DFT results

Compound; Space group; System; Theory; Remark; Result; expt.
monoclinic InGaZnO₄; P2/m; Va(Zn)–Va(O) center, chemically ordered cations, lowest-energy relaxed structure in each charge state; DD-r2SCAN; "the supercell may bias an open shell's anisotropy; not checked against measurements"; "lowest principal value of the elastic dipole (positive if it expands the crystal) (charge +1, Fermi level at the valence band top) -2.1 eV; middle principal value of the elastic dipole (positive if it expands the crystal) (charge +1, Fermi level at the valence band top) 2.0 eV; highest principal value of the elastic dipole (positive if it expands the crystal) (charge +1, Fermi level at the valence band top) 7.7 eV"; -
gaseous Sn(acac)⁻; -; triplet, anion of: (acetylacetonato)tin; PBE0-D3(BJ)//ωB97X-D3(BJ); "the singlet is spin-contaminated, so the true gap is probably about twice this; a ground state's spin is unsure"; electronic energy of the singlet relative to the triplet 0.04 eV; -
reaction RhCl(CO)₂* + O* → RhCl(CO)* + CO₂* on Rh(111) precovered with 6.0 O per nm²; -; A = 1.01 nm²; RPBE//rev-vdW-DF2; "the layer rearranges into a higher form than its reference, and a lower one may exist; the barrier may be too low, as DFT didn't follow the whole path"; activation barrier from the separately adsorbed reactants 1.50 eV; -
SiGe (space group F-43m) doped with 8.7×10²⁰ cm⁻³ In occupying 3.7% of the Si sublattice; -; ordered alloy host, periodically repeated neutral impurities of -43m point symmetry, r2SCAN lattice of the dopant-free host; DFT-r2SCAN; not checked against measurements; "mean nearest-neighbor distance of In 2.543 Å; displacement of In from the lattice site 0.00 Å; mean nearest-neighbor distance of the replaced atom in the undoped host 2.402 Å"; -
[CrOF₅]⁻ anion in water; -; singlet octahedral complex; B3LYP-D4/C-PCM with 12 explicit outer waters; -; "mean bond length from Cr to F 1.818 Å; mean bond length from Cr to oxo 1.539 Å; number of hydrogen bonds donated to the outer waters 0.00; number of hydrogen bonds accepted from the outer waters 3"; -
orthorhombic IrSi; Pnma; O trapped at a vacancy of Si, O with 2 Si and 1 Ir neighbors; DFT-r2SCAN; rough, from a coarse k-mesh; relaxation volume 0.8 Å³; -
the reaction CoO(tmeda)* → Co(tmeda)* + O* on Co(0001); -; tmeda: tetramethylethylenediamine; harmonic transition-state theory on rev-vdW-DF2; this method missed its lab check on barriers; "log10 of the forward rate constant in s⁻¹ (200 °C) 11.6; log10 of the forward rate constant in s⁻¹ (300 °C) 11.7; log10 of the forward rate constant in s⁻¹ (400 °C) 11.9; log10 of the backward rate constant in s⁻¹ (300 °C, per site at unit coverages) 10.9"; -
cubic Al₃Zr; -; -; DFT-PBEsol; -; lattice constant a 4.0716 Å; a = 4.08 Å